At the SevenNet-0 (machine-learned potential) level, AuCo4Sc in No. 216 (remark: without LO-TO splitting) shows a highest optical phonon frequency at Γ of 312 cm^-1. At the WC level, ZnTiZr2 in No. 123 shows a lowest optical phonon frequency at Γ (imaginary shown as negative) of 123.5 cm^-1. At the HSEsol level, Sn2Ag in No. 225 ((111) in-plane biaxial strain of -1.6%) (remark: without LO-TO splitting) shows a highest optical phonon frequency at Γ of 127 cm^-1. At the DFT (LDA) level, Na2MgSiSe4 in No. 121 (remark: doubtful: it includes the strain energy of another functional's geometry) shows a formation enthalpy of -0.85 eV per atom. At the HSE06+D3(BJ) level, TiTeSe in No. 8 shows a volume of 22.5 A^3/atom. According to TASK, InTlFrCl3 in No. 65 has a reciprocal of the direction-averaged inverse hole effective mass of 0.885 m_e. According to PET-OMat-S (machine-learned potential), CoK2O2F in No. 164 has an elastic constant C44 of 45.54 GPa, a Voigt-Reuss-Hill Poisson ratio ν_VRH of 0.201, a polycrystalline P-wave velocity of 5.618 km/s, a transverse sound velocity vt of the polycrystalline aggregate of 3.438 km/s and a Debye temperature from elastic constants of 476.3 K. At the mBEEF level, Ca4Sr2TeSe5 in No. 5 (sheared by +1.12% between the [100] and [010] axes) shows a calculated lowest direct band-gap energy E_dir of 3.223 eV. At the LDA+U level, zinc silicate (Zn2SiO4) in No. 121 (+0.5% strain applied along the [001] axis) shows a ΔE vs. the undeformed cell of 0.032 meV/atom and a uniaxial stress σ (positive in tension) of 0.252 GPa. At the DFT-PBEsol level, Cd4ZnS5 in I-4m2 (remark: doubtful) shows an orientationally averaged electronic relative permittivity εr,∞ of 6.357 and a directionally averaged long-wavelength refractive index of 2.521. At the DFT-r2SCAN level, TaLiSe3 in No. 161 (remark: doubtful: the cells may differ in a second way, such as a distortion that only some of them made, so their differences needn't come from the stated change) shows a lowest optical phonon frequency at Γ (imaginary shown as negative) of 59.34 cm^-1 and an orientationally averaged electronic relative permittivity εr,∞ of 14.18. At the DFT (LDA) level, Zn6S5Se in C222 (remark: doubtful: it includes the strain energy of another functional's geometry) shows a formation enthalpy of -0.85 eV per atom. At the MACE-MPA-0 (machine-learned potential) level, Pd5Ti3 in No. 123 ((001) in-plane biaxial strain of -1.5%) shows a ΔE vs. the undeformed cell of 4.660 meV/atom and an average in-plane stress (tensile positive) of -3.088 GPa. According to DFT (LDA), CoC2N2S2 in No. 12 has a largest on-site spin moment of 0.923 μB. In the lab, it shows an ordered moment of 3.018 μB (for Co, 1.5 K, powder neutron diffraction). According to DFT-HSE06, CdMg3O4 in No. 47 (-0.75% strain applied along the [100] axis) has a volume of 10.3 A^3/atom. According to DFT-PBEsol, SiO2 in Pna21 has a lowest optical phonon frequency at Γ (imaginary shown as negative) of 95.25 cm^-1. According to TM, Zn3NiMg2 in No. 166 has a volume of 14.7 A^3/atom. At the PET-OMAD-S (machine-learned potential) level, GaCd2AgTe4 in No. 121 ((001) in-plane biaxial strain of -0.5%) (remark: without LO-TO splitting) shows a highest optical phonon frequency at Γ of 196 cm^-1. At the HISS level, Al2Rh3Fe in No. 123 shows a calculated band gap Eg of 0.00 eV. At the DFT-PBEsol level, TiIn2ZnO6 in No. 146 shows a formation enthalpy of -2.04 eV per atom. According to PET-OMat-S (machine-learned potential), HgMgS2 in No. 115 has a lowest optical phonon frequency at Γ (imaginary shown as negative) of 54.36 cm^-1. According to DFT-PBEsol, cubic spinel zinc germanate has a volume of 10.3 A^3/atom. In experiments on Zn2GeO4 (R-3), the volume is 13.41 Å³/atom (diffraction). According to LAK, TiSiC2 in No. 186 ((10-10) in-plane biaxial strain of -4.5%) has a calculated lowest direct band-gap energy E_dir of 1.336 eV. At the DFT-HSE06 level, Bi3Zn2Ba4P in No. 8 shows a calculated lowest direct band-gap energy E_dir of 0.917 eV.